DFT results

Ba3Ti2O7 (Fmm2, orthorhombic); PBEsol; enthalpy of formation: -3.2 eV per atom
CSi7 (P-43m, cubic); r2SCAN (remark: doubtful: it includes the strain energy of another functional's geometry); enthalpy of formation: 0.2 eV per atom
AgCuCrO3 (Pnna, orthorhombic); PBE+U; enthalpy of formation: -1.2 eV per atom
HgZnSe2 (P3m1), P3m1 order with 38% unlike pairs; PET-OMAD-S+D3(BJ) (machine-learned potential); enthalpy of formation: -0.3 eV per atom
Ir2NiAgAl4 (Cmmm, orthorhombic); SevenNet-0 (machine-learned potential); enthalpy of formation: -0.7 eV per atom
Sc2MnSiN4 (P-6m2, hexagonal); LDA (remark: doubtful: it includes the strain energy of another functional's geometry); enthalpy of formation: -1.1 eV per atom
ZrNiSi2 (Pmc21); r2SCAN; enthalpy of formation: -0.4 eV per atom
ordered Cd0.5Mg0.5S0.75Te0.25 (Pmmm, orthorhombic); SevenNet-l3i5 (machine-learned potential); enthalpy of formation: -0.8 eV per atom
TaSiGe (F222, orthorhombic); PBEsol; enthalpy of formation: -0.4 eV per atom
Ga2BC2 (I4/mmm, tetragonal); r2SCAN; enthalpy of formation: 0.7 eV per atom
MgPt (P213, cubic); PET-OMat-S (machine-learned potential); enthalpy of formation: -0.7 eV per atom; vs measured: formation enthalpy -0.816 eV per atom (give or take 0.022, at 298 K, by solution calorimetry)
HfZrTiSe6 (P3m1, trigonal); PET-OMat-S (machine-learned potential) (remark: doubtful: it includes the strain energy of another functional's geometry); enthalpy of formation: -1.2 eV per atom
TaAs (I41md, tetragonal); rev-vdW-DF2; enthalpy of formation: -0.5 eV per atom
stannite-type Cu2CoSiS4; PBE (remark: not the ground state); enthalpy of formation: -0.4 eV per atom
CuZnNI (R3m); SevenNet-0 (machine-learned potential); enthalpy of formation: 0.3 eV per atom
Sc2YAlO6 (P-6m2, hexagonal); PBEsol; enthalpy of formation: -3.3 eV per atom
TiZr2MoB8 (Pmmm, orthorhombic); PET-OMat-S (machine-learned potential); enthalpy of formation: -0.8 eV per atom
Hf6CN5 (C2/m, monoclinic); PET-OMAD-S (machine-learned potential); enthalpy of formation: -1.8 eV per atom
ordered Hf0.5Zr0.5B (P4/mmm, tetragonal); PBE; enthalpy of formation: -0.4 eV per atom
ReSTe (P-6m2, hexagonal); PBE+D3(BJ); enthalpy of formation: -0.1 eV per atom
InGaNSb (Pmm2, orthorhombic); LDA; enthalpy of formation: 0.0 eV per atom
OsTe2 (Pa-3); BLYP; enthalpy of formation: 0.1 eV per atom
Cd2SSe (P3m1), P3m1 order with 38% unlike pairs; PBEsol; enthalpy of formation: -0.6 eV per atom
ordered Mg0.25Zn0.75Se (Cm, monoclinic); SCAN (remark: doubtful: it includes the strain energy of another functional's geometry); enthalpy of formation: -0.9 eV per atom